crystal & symmetry & case & functional & volume [Å³ per atom] & expt. \\
\hline
orthorhombic Hf2Ni3Si5 & Ibam, #72 & - & DFT (r2SCAN) & 13.6 & - \\
orthorhombic Fe2NiSi3 & P2_12_12_1, #19 & no spin & DFT (r2SCAN) & 10.7 & - \\
monoclinic Al8Sb2Te9 & P2_1, #4 & - & DFT (r2SCAN) & 31.9 & - \\
BaIrAs2 & C2/m & - & DFT (r2SCAN) & 23.0 & - \\
K3Hf4Ti8N16 & R3m & - & DFT (r2SCAN) & 12.3 & - \\
monoclinic Au3Ge2P4 & C2/c, #15 & - & DFT (r2SCAN) & 19.6 & - \\
CuMnS2 & Pna21 & - & DFT (r2SCAN) & 19.0 & - \\
hexagonal Tc3Co & P6_3/mmc, #194 & - & DFT (r2SCAN) & 13.2 & - \\
monoclinic Li47MoO24 & Pm, #6 & - & DFT (r2SCAN) & 7.9 & - \\
hexagonal Zn2Hf5N4 & P6_3/mmc, #194 & - & DFT (r2SCAN) & 13.3 & - \\
monoclinic CaMnSiO5 & C2/c, #15 & - & B3LYP & 11.1 & - \\
L10 MnPd & P4/mmm & - & DFT (r2SCAN) & 14.7 & volume = 14.84 Å³/atom (diffraction) \\